Formula  Symmetry  Case  Method  Remark  Result  experiment
Ag3CaGa2  No. 65  under biaxial strain of -2% in the (001) plane  HISS  -  density of states N(E) averaged over approximately E_F ± 0.2 eV 0.238 states/eV per atom; mean in-plane normal stress in the tension-positive convention -3.086 GPa  -
NaO8S2Sc  No. 164  -  DFT-r2SCAN  doubtful  m_h* (harmonic average over directions) 3.903 m₀  -
NbWRhAl  P4mm  -  DFT-PBEsol  without LO-TO splitting  highest Γ-point phonon frequency 334 cm⁻¹  -
GaGeMn  No. 129  -  rVV10  -  density of states N(E) averaged over approximately E_F ± 0.2 eV 0.622 states/eV per atom; spin polarisation in the vicinity of the Fermi level -5.41 %; maximum site-projected spin moment 2.125 μ_B  ordered moment = 1.66 μB (Cu2Sb type, for Mn, M(I) site)
BaCa2Sb2  P-3m1  -  DFT-PBEsol  -  n_avg (long-wavelength limit, mean over directions) 2.865  -
zinc-blende CdS  F-43m  +1.6% uniaxial strain along [111]  Stillinger-Weber (force field)  -  average volume per atom 25.1 Å³/atom  unstrained CdS (F-43m): volume = 24.81 Å³/atom (diffraction)
GaSH  P-6m2  -  DFT-r2SCAN  -  density of states N(E) averaged over approximately E_F ± 0.2 eV 0.283 states/eV per atom; average Fermi velocity 6.964 10⁵ m/s  -
Co2GeLi  No. 225  -  AM05  -  density of states N(E) averaged over approximately E_F ± 0.2 eV 0.642 states/eV per atom; average Fermi velocity 3.504 10⁵ m/s  -
Cu5Sc  No. 191  -  SevenNet-0 (machine-learned potential)  -  polycrystalline shear modulus in the Voigt-Reuss-Hill approximation 39.47 GPa; VRH Young's modulus 105.5 GPa; elastic stiffness coefficient c11 166.6 GPa; elastic stiffness coefficient c12 79.81 GPa; elastic stiffness coefficient c13 72.60 GPa; elastic stiffness coefficient c33 188.3 GPa  -
ε-Au3In  -  under biaxial strain of +0.75% in the (001) plane  DFT-PBEsol  -  density of states N(E) averaged over approximately E_F ± 0.2 eV 0.316 states/eV per atom; mean in-plane normal stress in the tension-positive convention 1.058 GPa  -
IO6Sr2Tl  No. 146  -  r2SCAN+D3(BJ)  -  average volume per atom 16.8 Å³/atom  -
Al3Pd2Pt  No. 123  -  DFT-HSE06  -  average volume per atom 14.3 Å³/atom  -
AgGaSc2  No. 123  -  SG4  -  average volume per atom 19.0 Å³/atom  -
KLiO2  No. 194  -  DFT-r2SCAN  without LO-TO splitting  highest Γ-point phonon frequency 889 cm⁻¹  -
Ni2W  No. 71  -  PBEsol+DMFT  -  largest persistent d-electron local moment in the paramagnet 0.049 μ_B; largest instantaneous d-shell moment m_inst 1.046 μ_B; mass enhancement m*/m 1.202  -
AgSb3  No. 123  -  PET-OMat-S (machine-learned potential)  -  ΔH_f 0.23 eV/atom  -
AuHfIn  No. 63  -  DFT (LDA)  doubtful: it includes the strain energy of another functional's geometry  relative energy vs. the F-43m polymorph 120.6 meV/atom  -
Sr4ZnCdP2As2  Pm  -  M05  -  calculated VBM–CBM gap 1.98 eV  -
As2GeZn  No. 122  lattice parameters set to ZnGeP2 values  GW (G0W0@r2SCAN)  -  calculated smallest direct gap 1.389 eV  unstrained As2GeZn (I-42d): band gap = 1.15 eV
Mo4ZnSiC2  P-6m2  on the lattice of Mo4ZnGaC2  DFT-r2SCAN  -  mean NN distance 2.269 Å; ⟨d⟩ from the Si site to its 12 NNs 2.824 Å  -
AlHf2O  No. 194  -  MACE-MPA-0 (machine-learned potential)  -  average volume per atom 15.6 Å³/atom  -
InSTl  No. 63  -2.4% biaxial strain in (001), no Poisson relaxation  DFT-PBEsol  -  density of states N(E) averaged over approximately E_F ± 0.2 eV 0.199 states/eV per atom; strain energy E_s 8.794 meV/atom; mean in-plane normal stress in the tension-positive convention -2.395 GPa  -
In4S3Sb2  No. 164  -  r2SCAN+D3(BJ)  -  ΔH_f -0.38 eV/atom  -
W4VC5  P-6m2  -  PET-OMat-S (machine-learned potential)  -  polycrystalline shear modulus in the Voigt-Reuss-Hill approximation 235.8 GPa; VRH Young's modulus 580.0 GPa; elastic stiffness coefficient c11 657.5 GPa; elastic stiffness coefficient c12 190.4 GPa; elastic stiffness coefficient c13 169.7 GPa; elastic stiffness coefficient c33 865.6 GPa  -